DFT results

PtSnTe$_4$ (space group No. 164)
functional: HSE03
calculated band gap: 0.0 eV

zinc-blende AlP (space group F-43m), -1.2% biaxial strain in the (110) plane
functional: GW (G0W0 from PBE)
calculated band gap: 2.2 eV
observed: unstrained AlP (F-43m): band gap = 2.5 eV

lanthanum copper oxysulfide (space group No. 129), (110) biaxial strain, ε = +1%
functional: PBE
calculated band gap: 1.7 eV
observed: unstrained LaCuOS (P4/nmm): band gap = 3.1 eV (298 K)

GaN$_2$Sc (space group No. 156), (11$\bar{2}$0) biaxial strain, ε = +1.5%
functional: HSEsol
calculated band gap: 3.3 eV

Cd2BiAsTe6 (space group P31m)
functional: HSE06
calculated band gap: 0.0 eV

Pb$_2$S$_2$SnTe (space group No. 71), (001) biaxial strain, ε = -4.5%
functional: LDA
calculated band gap: 0.0 eV

layered lithium niobite, at 4.5 gigapascals
functional: HSE06@PBE
calculated band gap: 2.4 eV

Na2YAuCl6 (space group Fm-3m)
functional: GW (G0W0 from PBEsol)
calculated band gap: 3.6 eV

Sr2HfPbO6 (space group Amm2), on the lattice of Sr2HfTiO6
functional: PBE
calculated band gap: 2.3 eV

MoSe$_{12}$W$_3$ (space group No. 75), at 4 gigapascals
functional: PBE+D3(BJ)
calculated band gap: 0.0 eV

HfS$_4$Sn (space group No. 164), at 0.5 gigapascals
functional: GW (G0W0 from LDA)
calculated band gap: 1.8 eV

B$_2$Ga$_3$InN$_6$ (space group No. 156)
functional: SCAN
calculated band gap: 1.2 eV

BaMgC2O6 (space group R-3m), +0.75% biaxial strain in the (10-10) plane
functional: PBE
calculated band gap: 4.1 eV

Ca$_3$Cl$_3$P (space group No. 221), [110], [001] shear strain component = +2.4%
functional: GW (G0W0 from PBE)
calculated band gap: 3.4 eV

Mo$_3$S$_8$W (space group No. 187), (0001) biaxial strain, ε = +1%
functional: GFN1-xTB (tight binding)
remark: doubtful: it relaxed to a cell whose proportions differ from the given one's by over 8%
calculated band gap: 0.5 eV

Cd$_2$SSe (space group No. 1)
functional: HSE06@PBE
calculated band gap: 1.6 eV